First-principles data

We ran PBE on Y substituting for Zr (site 2 of 2) in ZrO2 [C2/m] (12.5% Y) and found that its length of lattice vector a is 13.48 Å, its cell parameter along the b axis is 4.037 Å, its cell length c is 7.127 Å, its ⟨d⟩ from the doped site to its 6 NNs is 2.263 Å and its atomic volume change ΔΩ/Ω0 is 2.437 %.
We ran PBE on the (0001) facet of Zr3C2 [R-3c] (10.7 Å thick film) (remark: doubtful: it includes the strain energy of another functional's geometry) and found that its surface energy per unit area is 1.20 J/m^2.
When the (11-20) surface of HfSiC2 [R3m] (8.2 Å film) is calculated with PBEsol, the computed band gap is 0.74 eV.
When the (100) facet of NiIrSi2 [Pmn2_1] (5.2 Å thick film) is calculated with r2SCAN, the mean nearest-neighbour (NN) spacing is 2.289 Å, the slab thickness between the outermost nuclei is 3.390 Å and the minimum distance between any two atoms is 2.243 Å.
We ran LAK on a neutral O vacancy (site 6 of 6) in monoclinic WO3 [P21/c] (32-atom cell, W-rich) (remark: doubtful: it includes the strain energy of another functional's geometry) and found that its E_form is 1.95 eV.
When HfSeTe [P3m1] is calculated with LDA, the electronic density of states near the Fermi level (within about 0.2 eV) is 0.234 states/eV per atom and the mean Fermi velocity ⟨vF⟩ is 4.291 10⁵ m/s.
We ran LDA on the (110) facet of γ-TiAl (8.0 Å thick film) and found that its vacuum work function is 4.13 eV.
We ran PBE on the (010) facet of Zr2CoP [P2_1/m] (7.3 Å thick film) and found that its surface energy per unit area is 1.92 J/m^2.
We ran PBEsol on a neutral Cu vacancy in Al2Cu [Cmcm] (36-atom cell) and found that its electronic density of states near the Fermi level (within about 0.4 eV) is 0.340 states/eV per atom.
We ran SevenNet-l3i5 (machine-learned potential) on SnGeSi4 [Imm2] and found that its lowest q = 0 optical phonon frequency ν_opt (minus sign if imaginary) is 86.60 1/cm.
We ran revPBE+D3(BJ) on Al2PAs [R3m] and found that its computed lowest direct bandgap is 2.118 eV.
We ran PBE on Si5PC2 [Cm] (far pair) and found that its shortest P–P distance is 3.662 Å.
When the neutral V_Ge defect in a sheet of GeSSe (supercell of 36 atoms at an in-plane biaxial strain of -1%) is calculated with HSE06 (remark: doubtful: the step to a band edge, which was taken from another method's bands, may not hold here), the computed occupied-unoccupied gap is 0.000 eV.
When the (111) surface of fluorite CdF2 [Fm-3m] (6.2 Å film) is calculated with PBEsol, the computed band gap is 3.21 eV. As measured, bulk CdF2 (Fm-3m) has a band gap of 8.0 eV (approximate value).
We ran PBEsol+D3(BJ) on the (110) facet of chalcopyrite MgSiAs2 (4.2 Å thick film) and found that its ionization potential (IP) is 5.38 eV.
When ordered FeSe0.5Te0.5 [Pmmn] is calculated with PBEsol, the enthalpy of formation is -0.06 eV per atom.
We ran PBE on the (100) facet of LaAlO3 [I4/mcm] (5.4 Å thick film) and found that its CBM depth below vacuum is 2.09 eV.
We ran PBE on PtIn2 [Fm-3m] and found that its electronic density of states near the Fermi level (within about 0.4 eV) is 0.432 states/eV per atom.
We ran PBEsol on the (110) facet of Zr4TaC5 [I4/mmm] (6.9 Å thick film) and found that its surface energy per unit area is 1.75 J/m^2.
We ran PET-OMat-S (machine-learned potential) on ordered Ge0.5Si0.5O2 [P-42_1m] and found that its atomic volume is 8.9 Å³/atom.
We ran LDA on Li2CdSiO4 [Pmn2_1] and found that its atomic volume is 10.5 Å³/atom. Experimentally, Li2CdSiO4 (Pnma) has a volume of 11.11 Å³/atom (diffraction).
When the (001) facet of HfZr2N3 [I4/mmm] (6.9 Å thick film) is calculated with PBE, the vacuum work function is 2.15 eV.
We ran PET-MAD-S 1.6 (machine-learned potential) on the Al_In defect in Ag3In2BiO6 [C2/m] (1/6 substitution) and found that its substitution energy E_sub is -3.17 eV.
We ran PBEsol on the (11-20) facet of MgTiNi2Bi2 [R3m] (8.6 Å thick film) and found that its ionization potential (IP) is 4.18 eV.